First-principles data

Q: What does GGA-PBE give for orthorhombic lithium fluoroborate (LiBF4) in Cmcm?
A: The computed band gap is 8.61 eV.

Task: estimate the HSE06+D3(BJ) result for an atomically thin sheet of GeAsSe.
Answer: computed band gap 2.80 eV

Task: estimate the PW91 result for vacancy-ordered double perovskite cesium tin(IV) chloride in Fm-3m.
Answer: computed band gap 2.65 eV
In the lab, it shows an optical gap of 4.89 eV (powder, diffuse reflectance).

Q: What does GGA-PBEsol give for wurtzite CuI in P63mc (+3% uniaxial strain along [0001], other dimensions held)?
A: The computed band gap is 0.91 eV.
When unstrained CuI (F-43m) is measured, the band gap is 3.0 eV (approximate).

Q: What does r2SCAN+D3(BJ)-ATM give for tetragonal lanthanum lutetium aluminum oxide (LaLuAl2O6) in P4/mmm?
A: The computed band gap is 3.74 eV.

Q: What does GW (G0W0@PBE) give for LaYO3 in P3m1?
A: The computed band gap is 5.68 eV.

Task: estimate the HSE06@PBE result for an atomically thin sheet of WSSe (biaxial in-plane strain ε = +1.6%).
Answer: computed band gap 1.85 eV

Task: estimate the LDA result for rhombohedral Cd2SnGeO6 in R3.
Answer: computed band gap 1.22 eV

Task: estimate the HSE06@PBE result for InNbO4 in Pban.
Answer: computed band gap 3.97 eV

Task: estimate the HSE result for tetragonal GeSc2Te4 in I-4m2.
Answer: computed band gap 0.72 eV

Task: estimate the mBJ result for rhombohedral magnesium zinc tin oxide (MgZnSn2O6) in R3.
Answer: computed band gap 3.65 eV

Q: What does HSE06@PBE give for trigonal In3GaSe2S2 in P3m1 (+3% (0001) biaxial strain) (remark: doubtful: the step to a band edge, which was taken from another method's bands, may not hold here)?
A: The computed band gap is 0.00 eV.

Q: What does r2SCAN+rVV10 give for orthorhombic Si7C9 in Pmm2 (under 1 GPa pressure)?
A: The computed band gap is 0.00 eV.

Task: estimate the HSE result for Bi2Sb2S3Te3 in R3m (+3% biaxial strain in the (001) plane) (remark: doubtful: the step to a band edge, which was taken from another method's bands, may not hold here).
Answer: computed band gap 0.41 eV

Q: What does HSE06@PBE give for trigonal ordered Mg0.5Zn0.5Se in P3m1 ((0001)-plane biaxial strain: +1.6%, cell clamped out of plane)?
A: The computed band gap is 2.51 eV.

Task: estimate the HSE06@PBE result for SiO2 in I4/mmm (+1% biaxial strain in the (001) plane).
Answer: computed band gap 7.14 eV
As measured, unstrained SiO2 (amorphous, fused silica) has a band gap of 9.0 eV (298 K).